DFT results

Na4AuBr2Cl (#10) by DFT (PBEsol) (remark: without LO-TO splitting) -> maximum zone-center phonon frequency (no LO-TO splitting) 210 cm-1
GaAl2N3 (#119), -1.5% uniaxial strain along [001] by DFT (PBEsol) (remark: without LO-TO splitting) -> maximum zone-center phonon frequency (no LO-TO splitting) 765 cm-1
Ge3Si (#51), -1.5% biaxial strain in the (010) plane by PET-MAD-S 1.6 (machine-learned potential) (remark: without LO-TO splitting) -> maximum zone-center phonon frequency (no LO-TO splitting) 406 cm-1
cotunnite-type PbF2 by DFT (r2SCAN) (remark: without LO-TO splitting) -> maximum zone-center phonon frequency (no LO-TO splitting) 357 cm-1; vs measured: PbF2 (Fm-3m): highest zone-centre phonon = 257 cm⁻¹ (300 K, Raman scattering)
In3Te4 (#166) by r²SCAN+D3(BJ) (remark: without LO-TO splitting) -> maximum zone-center phonon frequency (no LO-TO splitting) 159 cm-1
Ba2Zn4AlGaGe2 (#38) by DFT (PBEsol) (remark: without LO-TO splitting) -> maximum zone-center phonon frequency (no LO-TO splitting) 284 cm-1
YNi4Ge (#65) by PET-OMat-S (machine-learned potential) (remark: without LO-TO splitting) -> maximum zone-center phonon frequency (no LO-TO splitting) 306 cm-1
Pb2Sn2SSe3 (Pmm2), +0.75% uniaxial strain along [010] by BEEF-vdW (remark: without LO-TO splitting) -> maximum zone-center phonon frequency (no LO-TO splitting) 186 cm-1